DFT results

## rock-salt BaO (Fm-3m)
DFT-LDA results
bulk modulus: 86 GPa
expt.: bulk modulus 66.2 GPa (6-coordinated)

## GaBP2 (P3m1)
DFT (PBE) results
bulk modulus: 103 GPa

## CuAu I, at 9 gigapascals
DFT (PBEsol) results
bulk modulus: 218 GPa
expt.: CuAu (alloy, Fm-3m) at ambient pressure: bulk modulus 163 GPa ((C11+2C12)/3 from measured elastic constants)

## V2ZrHfN4 (Cmmm)
PET-OMat-S (machine-learned potential) results
remark: not the ground state
bulk modulus: 240 GPa

## Sc2BiSb (P4/mmm)
PET-OMAD-S (machine-learned potential) results
bulk modulus: 68 GPa

## Mo3Ta (Cmmm)
DFT (PBEsol) results
bulk modulus: 262 GPa

## HfTaC (R3m)
PET-OMAD-S (machine-learned potential) results
bulk modulus: 167 GPa

## B2 AlIr (Pm-3m)
DFT (PBE) results
bulk modulus: 232 GPa

## Ca2AsI (R-3m)
DFT (PBEsol) results
bulk modulus: 34 GPa

## ordered Ta0.5Nb0.5Mo (Cmm2)
PET-OMAD-S (machine-learned potential) results
bulk modulus: 206 GPa

## zinc-blende GaP, at 4 gigapascals
DFT (PBEsol) results
bulk modulus: 102 GPa
expt.: GaP (cubic, F-43m) at ambient pressure: bulk modulus 89 GPa

## PtLi (P-6m2)
DFT (PBEsol) results
bulk modulus: 129 GPa

## RuPdGe (F-43m)
r2SCAN meta-GGA results
bulk modulus: 188 GPa

## Zn3Li (P6_3/mmc)
DFT (PBE) results
bulk modulus: 57 GPa

## ScAl2N3 (P3m1), +1% uniaxial strain along [0001]
DFT (PBEsol) results
bulk modulus: 172 GPa

## GaSc2N3 (Immm)
DFT (PBEsol) results
bulk modulus: 213 GPa

## Ba2NCl (R-3m)
DFT (PBEsol) results
bulk modulus: 46 GPa

## SnNi2Hf2Ge (P-4m2)
DFT (PBEsol) results
bulk modulus: 148 GPa

## Al (Fm-3m)
DFT (PBEsol) results
bulk modulus: 84 GPa
expt.: bulk modulus 76 GPa (fcc)

## AuCu3-type Bi3La
DFT (PBEsol) results
bulk modulus: 59 GPa

## B2NP (P3m1)
PET-OMat-S (machine-learned potential) results
bulk modulus: 210 GPa

## ordered CdS0.5Se0.5 (P-4m2), (001)-plane biaxial strain: -0.8%
DFT (PBEsol) results
bulk modulus: 58 GPa

## PtRuHfSi2 (I-4m2)
DFT (PBEsol) results
bulk modulus: 214 GPa

## InBNP (R3m)
DFT (PBEsol) results
bulk modulus: 136 GPa